Simulation summary

Formula & Symmetry & System & Functional & Result & measured \\
\hline
tetragonal YNbO4 & I41/a & - & HSE06 & theoretical minimum direct band gap 5.633 eV; median energy of optical excitations 9.854 eV & YNbO4 (monoclinic fergusonite, C2/c): band gap = 4.55 eV (powder, UV-vis diffuse reflectance) \\
HgGaCl4 & P-1 & -2.4% uniaxial strain along [100] & r²SCAN+D3(BJ) & theoretical minimum direct band gap 3.186 eV & - \\
C2H4Sb4 & Cc & - & revM06 & theoretical minimum direct band gap 3.267 eV & - \\
Ge₂ZnO₃ & #11 & - & r²SCAN0 & theoretical minimum direct band gap 2.451 eV & - \\
monoclinic benzene (C6H6) & P21/c & - & HSE06+D3 & theoretical minimum direct band gap 5.463 eV & - \\
strontium gold antimonide Sr₂AuSb & #225 & - & HSE06 & theoretical minimum direct band gap 0.952 eV & - \\
Cs3NbO4 & Imm2 & - & r²SCAN & theoretical minimum direct band gap 4.024 eV & - \\
Ba2PbS3 & P-3m1 & - & r²SCAN50 & theoretical minimum direct band gap 5.002 eV & - \\